We ran PBE+D3(BJ) on Bi2STe2 (R3m) (under 4.5 GPa pressure) and found that its lattice constant a is 4.162 Å, its lattice constant c is 27.95 Å, its density is 8.375 g/cm³, its mean distance to the nearest neighbour is 2.922 Å, its shortest distance from Te to its first shell of neighbours is 2.985 Å and its longest distance from Te to its first shell of neighbours is 3.217 Å. In experiments on Bi2STe2 (tetradymite, R-3m) at ambient pressure, the density is 7.237 g/cm³ (natural mineral).

When La2RuVO6 (P4/mmm) is calculated with DFT-PBE, the lattice constant a is 3.998 Å, the lattice constant c is 7.682 Å, the density is 7.110 g/cm³, the mean distance to the nearest neighbour is 2.106 Å, the shortest distance from La to its first shell of neighbours is 2.746 Å and the longest distance from La to its first shell of neighbours is 2.829 Å.

We ran DFT-PBE on lanarkite (Pb2SO5) (-3% [010] uniaxial strain) and found that its lattice constant a is 14.12 Å, its lattice constant b is 5.633 Å, its lattice constant c is 7.232 Å, its density is 6.677 g/cm³, its mean distance to the nearest neighbour is 1.808 Å and its shortest distance from Pb to its first shell of neighbours is 2.307 Å. In the lab, Pb2SO5 (C2/m) shows a = 13.769, b = 5.698, c = 7.079 Å (X-ray diffraction, on the paper's own axes). In the lab, unstrained Pb2SO5 (C2/m) shows a density of 6.92 g/cm³ (298 K).

We ran DFT-PBEsol on PtCu3Al4 (P4/mmm) ((001)-plane biaxial strain: +3%) and found that its lattice constant a is 3.185 Å, its lattice constant c is 10.86 Å, its density is 7.441 g/cm³, its mean distance to the nearest neighbour is 2.621 Å, its shortest distance from Pt to its first shell of neighbours is 2.650 Å and its longest distance from Pt to its first shell of neighbours is 3.185 Å.

We ran DFT-PBEsol on CoNiIn (P3m1) and found that its lattice constant a is 4.203 Å, its lattice constant c is 5.204 Å, its density is 9.696 g/cm³, its mean distance to the nearest neighbour is 2.532 Å, its shortest distance from Co to its first shell of neighbours is 2.501 Å and its longest distance from Co to its first shell of neighbours is 2.988 Å.

When Y2Ga2AlInN6 (P1) (+0.75% [001] uniaxial strain) is calculated with DFT (LDA), the lattice constant a is 5.223 Å, the lattice constant b is 5.914 Å, the lattice constant c is 5.979 Å, the density is 5.639 g/cm³, the mean distance to the nearest neighbour is 1.976 Å and the shortest distance from Y to its first shell of neighbours is 2.212 Å.

We ran DFT-PBEsol on zinc-blende GaAs (F-43m) and found that its lattice constant a is 5.660 Å, its density is 5.297 g/cm³, its mean distance to the nearest neighbour is 2.451 Å, its shortest distance from As to its first shell of neighbours is 2.451 Å and its longest distance from As to its first shell of neighbours is 2.451 Å. Experiment gives it a = 5.649 Å (zincblende) and a density of 5.32 g/cm³ (semi-insulating).

We ran DFT-r2SCAN on AlBAs2 (I2_12_12_1) and found that its lattice constant a is 5.247 Å, its lattice constant b is 5.360 Å, its lattice constant c is 20.45 Å, its density is 4.333 g/cm³, its mean distance to the nearest neighbour is 2.203 Å and its shortest distance from As to its first shell of neighbours is 2.126 Å.

When Ga2AlPAs2 (P3m1) (-0.5% biaxial strain in the (0001) plane) is calculated with DFT-PBE, the lattice constant a is 3.985 Å, the lattice constant c is 9.822 Å, the density is 4.270 g/cm³, the mean distance to the nearest neighbour is 2.426 Å, the shortest distance from Ga to its first shell of neighbours is 2.424 Å and the longest distance from Ga to its first shell of neighbours is 2.483 Å.

We ran DFT-r2SCAN on TaNbC2 (P-6) and found that its lattice constant a is 5.306 Å, its lattice constant c is 6.000 Å, its density is 10.14 g/cm³ and its mean distance to the nearest neighbour is 2.168 Å.

We ran DFT-r2SCAN on Na2LaYO4 (C2/m) (-3% uniaxial strain along [100]) and found that its lattice constant a is 10.85 Å, its lattice constant b is 3.522 Å, its lattice constant c is 6.191 Å, its density is 4.806 g/cm³, its mean distance to the nearest neighbour is 2.350 Å and its shortest distance from La to its first shell of neighbours is 2.409 Å.

We ran DFT-PBE on In2GaAlS6 (P-6m2) (under 1 GPa pressure) and found that its lattice constant a is 3.979 Å, its lattice constant c is 15.43 Å, its density is 4.069 g/cm³, its mean distance to the nearest neighbour is 2.449 Å, its shortest distance from In to its first shell of neighbours is 2.671 Å and its longest distance from In to its first shell of neighbours is 2.678 Å.

We ran DFT-PBEsol on LiAsO3 (R-3c) ((0001)-plane biaxial strain: +1%) and found that its lattice constant a is 5.167 Å, its lattice constant c is 14.53 Å, its density is 3.853 g/cm³, its mean distance to the nearest neighbour is 1.759 Å, its shortest distance from Li to its first shell of neighbours is 2.128 Å and its longest distance from Li to its first shell of neighbours is 2.128 Å. In experiments on unstrained LiAsO3 (C2/c), the density is 3.66 g/cm³ (single crystal, pycnometry).

We ran DFT-PBEsol on Ga6AlP3As4 (R3m) and found that its lattice constant a is 3.936 Å, its lattice constant c is 67.53 Å, its density is 4.607 g/cm³, its mean distance to the nearest neighbour is 2.395 Å, its shortest distance from Ga to its first shell of neighbours is 2.355 Å and its longest distance from Ga to its first shell of neighbours is 2.449 Å.

When Ba2SmCu3O7 (Pmmm) ((001)-plane biaxial strain: +2.4%) is calculated with DFT-PBEsol, the lattice constant a is 3.894 Å, the lattice constant b is 3.968 Å, the lattice constant c is 11.31 Å, the density is 6.914 g/cm³, the mean distance to the nearest neighbour is 2.106 Å and the shortest distance from Ba to its first shell of neighbours is 2.786 Å. Measurements on Ba2SmCu3O7 (Pmmm) find a = 3.85, b = 3.906, c = 11.734 Å (diffraction, on the paper's own axes).

We ran PBE+U on Gd2Pd3Si5 (Ibam) and found that its lattice constant a is 9.983 Å, its lattice constant b is 11.68 Å and its lattice constant c is 5.948 Å.

We ran DFT-PBE on Pb2SbNbO6 (Amm2) ((010)-plane biaxial strain: +1%) and found that its lattice constant a is 8.079 Å, its lattice constant b is 6.202 Å, its lattice constant c is 7.829 Å, its density is 6.138 g/cm³, its mean distance to the nearest neighbour is 2.003 Å and its shortest distance from O to its first shell of neighbours is 1.827 Å.

When Ta2WFeB3 (Cmcm) is calculated with DFT-PBE, the lattice constant a is 3.229 Å, the lattice constant b is 8.591 Å and the lattice constant c is 11.02 Å.

When HfZr5N6 (Cm) (-2.4% biaxial strain in the (001) plane) is calculated with DFT-PBEsol, the lattice constant a is 11.87 Å, the lattice constant b is 3.081 Å, the lattice constant c is 7.830 Å, the density is 8.753 g/cm³, the mean distance to the nearest neighbour is 2.218 Å and the shortest distance from Zr to its first shell of neighbours is 2.217 Å.

When TiMo3N4 (P2/m) ((100)-plane biaxial strain: -1.6%) is calculated with DFT-r2SCAN, the lattice constant a is 4.994 Å, the lattice constant b is 2.813 Å, the lattice constant c is 5.532 Å, the density is 8.371 g/cm³, the mean distance to the nearest neighbour is 2.133 Å and the shortest distance from N to its first shell of neighbours is 2.114 Å.

We ran rVV10 on Ga4TeSe3 (P3m1) (+0.75% [11-20] uniaxial strain) and found that its lattice constant a is 3.933 Å, its lattice constant c is 16.24 Å, its density is 4.887 g/cm³, its mean distance to the nearest neighbour is 2.523 Å, its shortest distance from Te to its first shell of neighbours is 2.656 Å and its longest distance from Te to its first shell of neighbours is 2.660 Å.

When Tl4MnFe3O8 (C2/m) is calculated with PBE+U, the lattice constant a is 14.61 Å, the lattice constant b is 6.164 Å, the lattice constant c is 5.526 Å and the β of the conventional cell is 106.5 °.

When Cd3ZnS2Se2 (R3m) ((11-20)-plane biaxial strain: +1.5%) is calculated with DFT-PBEsol, the lattice constant a is 4.148 Å, the lattice constant c is 41.49 Å, the density is 5.111 g/cm³, the mean distance to the nearest neighbour is 2.500 Å, the shortest distance from Se to its first shell of neighbours is 2.609 Å and the longest distance from Se to its first shell of neighbours is 2.643 Å.

When Ga2Al3NP4 (Cm) is calculated with DFT-PBEsol, the lattice constant a is 12.31 Å, the lattice constant b is 3.706 Å, the lattice constant c is 9.105 Å, the density is 3.323 g/cm³, the mean distance to the nearest neighbour is 2.186 Å and the β of the conventional cell is 120.4 °.